Calculated properties

## Ga4NP2Sb (P3m1), uniaxially strained by -1% along [1-100]
r2SCAN results
lowest Γ-point phonon frequency excluding acoustic modes (imaginary reported as negative): 47.18 cm⁻¹

## BaLaSn2Ge2 (P-3m1)
PET-OMat-S (machine-learned potential) results
remark: without LO-TO splitting
highest Γ-point phonon frequency: 167 cm⁻¹

## RuCuBi2O6 (R3), under an applied pressure of 6 GPa
PET-OMat-S (machine-learned potential) results
remark: not the ground state
volume: 12 Å^3/atom

## InGeSb2 (R-3m)
PBEsol results
formation energy per atom: 0.1 eV/atom

## ZrRuFeSn (F-43m), uniaxially strained by +1.6% along [110]
MACE-MPA-0 (machine-learned potential) results
E_strained − E_unstrained: 2.913 meV/atom
longitudinal stress in uniaxial tension (+) or compression (−): 3.595 GPa

## LiVCoAl (F-43m), (001) plane strained biaxially by -2.4%
vdW-DF-cx results
remark: without LO-TO splitting
highest Γ-point phonon frequency: 520 cm⁻¹

## Ca3Ga2O6 (I4/mmm)
evGW0@PBEsol results
computed direct gap Eg,dir: 4.488 eV

## RbSi (P3m1)
LDA results
volume: 34 Å^3/atom
expt.: RbSi (P-43n): volume = 34.66 Å³/atom (293 K, diffraction)

## CrW3Cu4Al4 (I4mm)
MACE-MPA-0 (machine-learned potential) results
volume: 14 Å^3/atom

## Cs2KZrOH5 (I4mm), +1% [100] uniaxial strain, lateral dimensions fixed
r2SCAN results
static dielectric constant: 10

## Mg6Tl2N (Fm-3m)
PBEsol results
volume: 19 Å^3/atom

## K2ThSnS4 (P2/m)
r2SCAN results
volume: 28 Å^3/atom

## Zr2RhGe (P21/m)
AM05 results
remark: doubtful: it includes the strain energy of another functional's geometry
formation energy per atom: -0.8 eV/atom

## PtNi2Co3 (P4/mmm)
PBEsol results
transverse acoustic velocity vT in polycrystalline form: 3.168 km/s
Debye temperature from elastic wave velocities: 467.8 K

## NaLi3Cu4S4 (C2/m)
r2SCAN results
directional harmonic mean hole mass ⟨1/mh*⟩⁻¹: 0.348 m₀
highest Γ-point phonon frequency of the simulation cell: 354.2 cm⁻¹
mixing energy relative to NaCuS and LiCuS in the P63/mmc structure: 5.868 meV/atom

## LaPtSbO6 (P312), +0.8% biaxial strain in the (0001) plane
PBEsol results
static dielectric constant: 14

## AsGa3N4 (R3m)
r2SCAN+D3(BJ)-ATM results
density of states N(E) averaged over approximately EF ± 0.2 eV: 0.469 states/eV per atom

## ZrZnAl2 (P4/mmm), on the lattice of ZrAuAl2
PET-OMAD-S (machine-learned potential) results
lowest Γ-point phonon frequency excluding acoustic modes (imaginary reported as negative): 140.0 cm⁻¹

## Pd3Se2 (R32)
HSE06 results
elastic modulus C33: 152.4 GPa
elastic modulus C44: 39.70 GPa
Voigt-Reuss-Hill Poisson ratio ν_VRH: 0.337
longitudinal sound speed in the polycrystalline material: 4.079 km/s
transverse acoustic velocity vT in polycrystalline form: 2.022 km/s
Debye temperature from elastic wave velocities: 254.1 K

## Fe8Co2GaSn (I4/mmm)
PBEsol+DMFT results
max. long-lived d moment (PM state): 2.363 μB
largest unscreened (instantaneous) d-shell local moment: 2.658 μB

## AgY2 (P4/mmm)
LDA results
volume: 25 Å^3/atom

## Zr2Cu4Si3Ge (Amm2)
r2SCAN results
mean interatomic distance between germanium and its 5 nearest neighbouring atoms: 2.387 Å

## MgHgS2 (R-3m), (0001) plane strained biaxially by +0.5%
r2SCAN results
static dielectric constant: 8

## HfPtS4 (P-3m1)
rVV10 results
lowest Γ-point phonon frequency excluding acoustic modes (imaginary reported as negative): 27.59 cm⁻¹
directionally averaged lattice thermal conductivity κL at room temperature: 28.61 W m-1 K-1
lattice thermal conductivity perpendicular to the c axis at room temperature: 41.93 W m-1 K-1
c-axis lattice thermal conductivity at room temperature: 1.976 W m-1 K-1
κl,avg (300 K, no isotope scattering): 29.22 W m-1 K-1